MACE-MPA-0+D3(BJ) (machine-learned potential) run on α-cristobalite silicon(IV) oxide finished: average volume per atom = 14.0 Å³ per atom; vs experimental value: volume = 14.27 Å³/atom (296 K, diffraction)
GGA-PBEsol run on CdHg7S6Te2 (P3m1) finished: average volume per atom = 27.5 Å³ per atom
WC run on HfZn (Pm-3m) finished: average volume per atom = 17.3 Å³ per atom
GGA-PBEsol run on In4PAs3 (R3m) finished: average volume per atom = 27.5 Å³ per atom
DFT-LDA run on NbZrCN (P4/mmm), [100] axis strained uniaxially by -1.5% finished: average volume per atom = 11.2 Å³ per atom
MACE-MPA-0 (machine-learned potential) run on ordered Hf₀.₅Ti₀.₅O₂ (Pmn2₁), ε_biax = -2.4% in the (010) plane finished: average volume per atom = 18.8 Å³ per atom
r2SCAN meta-GGA run on ZrAg (Pm-3m) finished: average volume per atom = 20.1 Å³ per atom; vs experimental value: ZrAg (P4/nmm): volume = 19.85 Å³/atom (diffraction)
PBE+U run on Cs2Li2CrO4 (P-1) finished: average volume per atom = 17.5 Å³ per atom
DFT-LDA run on In₆P₂As₃Sb (P3m1) finished: average volume per atom = 22.0 Å³ per atom
GGA-PBEsol run on ordered Sn₀.₃₇₅Si₀.₆₂₅ (Cm) finished: average volume per atom = 24.9 Å³ per atom
SevenNet-l3i5 (machine-learned potential) run on CsGaOSe (Pmm2), under 2 GPa pressure finished: average volume per atom = 24.7 Å³ per atom
GGA-PBE run on BaMgMnSn₂ (P4/nmm) finished: average volume per atom = 27.9 Å³ per atom